Calculated properties

1. AuCu2AsTe4 in P-42m: PBEsol+D3 (remark: doubtful: it includes the strain energy of another functional's geometry) heat of formation 0.11 eV per atom
2. Pb$_2$MnS$_3$ in C2/m, #12: PBEsol heat of formation -0.49 eV per atom
3. B2 CoTi in Pm$\bar{3}$m, #221: PBEsol heat of formation -0.41 eV per atom; vs experiment: formation enthalpy = -82.6 kJ/mol, or -0.428 eV/atom (298 K, direct synthesis calorimetry)
4. Mn$_2$CoCuSb$_2$ in R3m, #160: PBEsol (remark: doubtful: it includes the strain energy of another functional's geometry) heat of formation 0.01 eV per atom
5. VMo$_2$N$_3$ in P$\bar{6}$m2, #187: PBE heat of formation -0.83 eV per atom
6. OsSeTe in Pmn2$_1$, #31: PBE heat of formation -0.10 eV per atom
7. SnAsBr in P3m1, #156: PBE+D3(BJ) heat of formation -0.28 eV per atom
8. HfTaCSi in R3m, #160: PET-OMat-S (machine-learned potential) heat of formation -0.58 eV per atom
9. WSiC$_2$ in R3m, #160: optB88-vdW heat of formation 0.22 eV per atom
10. antifluorite magnesium germanide in Fm$\bar{3}$m, #225: PBEsol heat of formation -0.28 eV per atom; vs experiment: formation enthalpy = -120 kJ/mol, or -0.4 eV/atom (most negative of the published measurements)
11. CoPdSi$_2$ in Pmc2$_1$, #26: PBEsol (remark: doubtful: it includes the strain energy of another functional's geometry) heat of formation -0.62 eV per atom
12. CeCuSiH in P-3m1: PBE heat of formation -0.55 eV per atom
13. Cu3SbP2Cl2 in Fmm2: PBE heat of formation -0.10 eV per atom
14. ordered W$_{0.375}$Mo$_{0.625}$ in Cmm2, #35: PBEsol heat of formation 0.00 eV per atom
15. SnGeO2 in P4/nmm: LDA (remark: doubtful: it includes the strain energy of another functional's geometry) heat of formation -1.40 eV per atom
16. ScAl3N4 in P-43m: MACE-MPA-0 (machine-learned potential) heat of formation -1.42 eV per atom